[GGA-PBE] TiTaAl2 in Pmmm, at 3 GPa: density of states N(E) averaged over approximately E_F ± 0.2 eV = 0.640 states/eV per atom, Fermi-surface average of v_F = 4.141 10⁵ m/s
[GGA-PBE] NiTa2S4, sheet: density of states N(E) averaged over approximately E_F ± 0.2 eV = 0.530 states/eV per atom
[GGA-PBE] CoFe₂Ni₂Pt₅ in P4mm, (100) biaxial strain, ε_∥ = +1%, ε_⊥ = 0: density of states N(E) averaged over approximately E_F ± 0.2 eV = 1.097 states/eV per atom, near-E_F spin polarization = -53.16 %, largest on-site spin moment = 3.000 μB, strain energy per atom = 3.895 meV atom⁻¹, average in-plane stress (σ_xx + σ_yy)/2 (tensile > 0) = 4.611 GPa
[optB88-vdW] MoW3 in Fm-3m, -2% biaxial strain in the (001) plane (remark: doubtful: the k-mesh, or the interpolation on it, may be too coarse): density of states N(E) averaged over approximately E_F ± 0.2 eV = 0.515 states/eV per atom, Fermi-surface average of v_F = 5.316 10⁵ m/s
[GGA-PBE] HfTi2MoN4 in P4/mmm: density of states N(E) averaged over approximately E_F ± 0.2 eV = 0.494 states/eV per atom
[r²SCAN] GaBi in R-3m: density of states N(E) averaged over approximately E_F ± 0.2 eV = 0.533 states/eV per atom
[GGA-PBE] orthorhombic GeNi, ε_biax = -0.8% in the (100) plane: density of states N(E) averaged over approximately E_F ± 0.2 eV = 0.291 states/eV per atom
[GGA-PBEsol] Au₂CoCuPd₂ in Pm, ε_biax = +1% in the (001) plane: density of states N(E) averaged over approximately E_F ± 0.2 eV = 1.002 states/eV per atom, near-E_F spin polarization = -65.22 %, largest on-site spin moment = 2.008 μB
[AM05] Zr4C3N in R-3m, +1.6% biaxial strain in the (10-10) plane, other dimensions held: density of states N(E) averaged over approximately E_F ± 0.2 eV = 0.170 states/eV per atom
[LDA] Si₇Sn in P3m1: density of states N(E) averaged over approximately E_F ± 0.2 eV = 0.101 states/eV per atom
[GGA-PBE] GaIn₂P₄Y in Pmm2: density of states N(E) averaged over approximately E_F ± 0.2 eV = 0.460 states/eV per atom
[r²SCAN] CuRu₂ in Fm3̄m: density of states N(E) averaged over approximately E_F ± 0.2 eV = 1.487 states/eV per atom, Fermi-surface average of v_F = 3.596 10⁵ m/s
[GGA-PBEsol] TiSeTe, sheet: density of states N(E) averaged over approximately E_F ± 0.2 eV = 0.446 states/eV per atom, mean in-plane stiffness (2D Young's modulus) = 49.80 N/m
[GGA-PBE] Co₅Ru₃ in Pmm2, at the lattice parameters of Fe₃Co₅: density of states N(E) averaged over approximately E_F ± 0.2 eV = 1.247 states/eV per atom, near-E_F spin polarization = -17.74 %, largest on-site spin moment = 1.579 μB
[r2SCAN+SOC] TaTiAl6 in C2/m: density of states N(E) averaged over approximately E_F ± 0.2 eV = 0.290 states/eV per atom
[GGA-PBE] CoFeMn₂ in F4̄3m, ε_biax = -2% in the (111) plane: density of states N(E) averaged over approximately E_F ± 0.2 eV = 1.063 states/eV per atom, Fermi-surface average of v_F = 1.848 10⁵ m/s, near-E_F spin polarization = 63.23 %, largest on-site spin moment = 2.517 μB, strain energy per atom = 12.43 meV atom⁻¹, average in-plane stress (σ_xx + σ_yy)/2 (tensile > 0) = -8.872 GPa
[LDA] FPPbSn in Amm2, pressurized to 4 GPa: density of states N(E) averaged over approximately E_F ± 0.2 eV = 0.258 states/eV per atom, Fermi-surface average of v_F = 5.875 10⁵ m/s
[GGA-PBE] N₂NbTi in P4/mmm, uniaxial strain ∥ [001]: +0.8% (remark: doubtful: the k-mesh, or the interpolation on it, may be too coarse): density of states N(E) averaged over approximately E_F ± 0.2 eV = 0.493 states/eV per atom, Fermi-surface average of v_F = 7.279 10⁵ m/s
[GGA-PBE] CuAu-type NiPt: density of states N(E) averaged over approximately E_F ± 0.2 eV = 1.442 states/eV per atom, near-E_F spin polarization = -58.07 %, largest on-site spin moment = 0.791 μB; vs measured: Ni0.5Pt0.5 (alloy, Fm-3m): ordered moment = 0.28 μB (for Ni, magnetic diffuse neutron scattering)
[GGA-PBEsol] AgCu₂Sb in F4̄3m: density of states N(E) averaged over approximately E_F ± 0.2 eV = 0.334 states/eV per atom, Fermi-surface average of v_F = 6.274 10⁵ m/s
[GGA-PBE] AsCaMn₂P in P3m1 (remark: doubtful): density of states N(E) averaged over approximately E_F ± 0.2 eV = 0.303 states/eV per atom
[SCAN] CoW in P6̄m2, at the lattice parameters of WRu: density of states N(E) averaged over approximately E_F ± 0.2 eV = 0.995 states/eV per atom, Fermi-surface average of v_F = 3.470 10⁵ m/s, near-E_F spin polarization = -22.56 %, largest on-site spin moment = 1.437 μB
[RPBE] Ta2VC3 in Immm, -1.5% biaxial strain in the (100) plane: density of states N(E) averaged over approximately E_F ± 0.2 eV = 0.406 states/eV per atom
[GGA-PBE] IrTa₂ in I4/mcm: density of states N(E) averaged over approximately E_F ± 0.2 eV = 0.856 states/eV per atom, arithmetic mean of the Voigt and Reuss shear moduli = 77.18 GPa, modulus of elasticity (Hill average) = 209.4 GPa, c11 = 359.1 GPa, c12 = 210.1 GPa, c13 = 158.4 GPa